Lu [P63/mmc]
functional: vdW-DF3-opt2
bulk modulus K: 50 GPa
experiment: bulk modulus = 50 GPa

AlB2-type MgB2 [P6/mmm]
functional: rVV10
remark: the same as without the splitting, since it is a metal in rVV10
highest Γ-point phonon frequency including LO-TO splitting: 684 cm⁻¹

orthorhombic chromium(II) orthosilicate (Cr2SiO4) [No. 70]
functional: HSEsol
lattice parameter a: 5.631 angstrom
unit-cell parameter b: 9.650 angstrom
length of lattice vector c: 11.065 angstrom
experiment: a = 5.7, b = 9.585, c = 11.165 Å (diffraction, on the paper's own axes)

orthorhombic potassium peroxide (K2O2) [No. 64]
functional: PET-OMATPES (a learned potential that was trained on r2SCAN), at its own relaxed structure and not DFT's
average volume per atom: 18.9 Å^3/atom
experiment: volume = 19.10 Å³/atom (diffraction)